Calculated properties

DFT (PBEsol) gives trigonal SiGe7 (P3m1) a volume of 22.5 Å³/atom.
optB88-vdW predicts that tetragonal SnCd3Se2Te2 (P4mm) has a computed VBM–CBM gap of 0.00 eV.
rSCAN gives LaAlH6 (R-3m) a computed VBM–CBM gap of 2.90 eV.
DFT (PBE) gives rhombohedral MgCdSn2O6 (R3) (remark: without LO-TO splitting) an ω_max(Γ) of 589 cm-1.
DFT (PBE) predicts that monoclinic GaAlN2 (Cm) has a volume of 11.2 Å³/atom.
r2SCAN meta-GGA predicts that GeSi3C6 (Cm) has an a-axis lattice constant of 16.37 Å, a b lattice parameter of 2.796 Å, a c of 4.415 Å, a crystallographic density D_x of 3.879 g/cm³, an average nearest-neighbor distance ⟨d_NN⟩ of 1.722 Å and a conventional unit-cell parameter β of 104.0 deg.
DFT (PBEsol) predicts that tetragonal Co3Ir (P4/mmm) (remark: doubtful) has a magnetization M of 1.07 μ_B/atom.
In experiments on CsNiCl3 (P63/mmc), a = 7.18, c = 5.93 Å (smaller two-molecule cell, electron diffraction). DFT (PBEsol) predicts that hexagonal cesium nickel trichloride (P6_3/mmc) has a crystallographic density D_x of 3.897 g/cm³, an average nearest-neighbor distance ⟨d_NN⟩ of 2.605 Å, an a-axis lattice constant of 7.084 Å, a c of 5.844 Å and a mean Ni-site bond distance (CN = 6) of 2.370 Å.
When LiZnP (F-43m) is measured, the band gap is 2.04 eV (half-Heusler). GW (G0W0@PBE) predicts that half-Heusler lithium zinc phosphide has a computed VBM–CBM gap of 1.83 eV.
MACE-MPA-0 (machine-learned potential) predicts that rhombohedral Hf3ZrMoWN6 (R3) has a volume of 11.5 Å³/atom.
Experiment gives unstrained Mn5C2 (C2/c) a volume of 9.66 Å³/atom (298 K, diffraction). MACE-MPA-0 (machine-learned potential) gives monoclinic Mn5C2 (C2/c) (-3% biaxial strain in the (001) plane) a volume of 8.7 Å³/atom.
WC predicts that tetragonal PbAl2HfO6 (P4/mmm) has an electron band mass of 0.48 m0.
DFT (PBE) predicts that K2AgInCl6 (Fm-3m) has a volume of 28.9 Å³/atom.
DFT (PBEsol) gives a sheet of Cd2SSe a computed VBM–CBM gap of 0.18 eV.
DFT (PBE) predicts that gray tin (tin) has a D(E) averaged from about 0.2 eV below to about 0.2 eV above E_F of 0.077 states/eV per atom.
PET-MAD-S 1.6 (machine-learned potential) gives trigonal GaIn3N4 (P3m1) (+3.6% shear strain between [11-20] and [0001]) an elastic strain energy of 3.166 meV per atom and a τ_shear of 1.914 GPa.
DFT (PBE) gives hexagonal SiAs2O7 (P6_3/m) a crystallographic density D_x of 3.581 g/cm³, an average nearest-neighbor distance ⟨d_NN⟩ of 1.717 Å, an a-axis lattice constant of 4.927 Å, a c of 12.79 Å and a mean As-site bond distance (CN = 4) of 1.712 Å.
PET-OMat-S+D3(BJ) (machine-learned potential) gives YTaO4 (P21) (+0.8% biaxial strain in the (001) plane) an elastic strain energy of 1.694 meV per atom and an average in-plane stress (σ_xx + σ_yy)/2 (tensile > 0) of 2.807 GPa.
DFT (PBE) gives orthorhombic Sm2CoZn4Sn (Cmcm) a volume of 20.0 Å³/atom.
PET-OMAD-S (machine-learned potential) gives orthorhombic CaZrPd2Pb (Cmmm) (remark: without LO-TO splitting) an ω_max(Γ) of 218 cm-1.
PET-OMat-S (machine-learned potential) predicts that monoclinic Zn2SnGeN4 (Pc) (remark: without LO-TO splitting) has an ω_max(Γ) of 683 cm-1.
rigid-ion Morse (force field) predicts that Mg3Zn5O8 (Cm) (-0.75% biaxial strain in the (100) plane) has an elastic strain energy of 0.721 meV per atom and an average in-plane stress (σ_xx + σ_yy)/2 (tensile > 0) of -1.306 GPa.
DFT (PBE) predicts that orthorhombic CuRuPCl (Pmm2) (remark: doubtful: it includes the strain energy of another functional's geometry) has a formation energy from the elements of 0.07 eV atom⁻¹.
GLLB-SC gives monoclinic CdZn2O3 (Cm) a computed VBM–CBM gap of 1.52 eV.
MACE-MPA-0 (machine-learned potential) gives Na3AlCSe (Ima2) (-2% biaxial strain in the (001) plane) an elastic strain energy of 3.133 meV per atom and an average in-plane stress (σ_xx + σ_yy)/2 (tensile > 0) of -1.272 GPa.
RPBE gives a sheet of NbWS4 (+3.6% biaxial strain in its plane) a work function φ of 5.89 eV.
DFT (PBE) gives monoclinic Fe7Co (C2/m) (-1.5% uniaxial strain along [001]) an a-axis lattice constant of 4.926 Å, a b lattice parameter of 16.15 Å, a c of 2.425 Å, a crystallographic density D_x of 8.201 g/cm³, an average nearest-neighbor distance ⟨d_NN⟩ of 2.425 Å and a distance from cobalt to the closest atom in its first coordination shell of 2.425 Å.
MACE-MPA-0 (machine-learned potential) gives TiWRuAl2 (I4mm) a bulk modulus B_0 of 199 GPa.
Experiment gives unstrained SiC (3C, F-43m) a smallest direct gap of 6.0 eV (298 K). GW (G0W0@PBE) gives 4H-silicon carbide (-1.2% biaxial strain in the (0001) plane) a computed minimum direct band gap of 4.291 eV.
DFT-LDA predicts that monoclinic PtNi3Si4 (Pm) (at 7.5 GPa) has a volume of 11.9 Å³/atom.
DFT (PBE) predicts that Mg4Zn3O7 (Imm2) has an a-axis lattice constant of 3.035 Å, a b lattice parameter of 4.283 Å, a c of 21.22 Å, a crystallographic density D_x of 4.878 g/cm³, an average nearest-neighbor distance ⟨d_NN⟩ of 2.129 Å and a distance from oxygen to the closest atom in its first coordination shell of 2.111 Å.
DFT (PBEsol) predicts that Ca2Y2CAs2 (P-6m2) has a volume of 25.1 Å³/atom.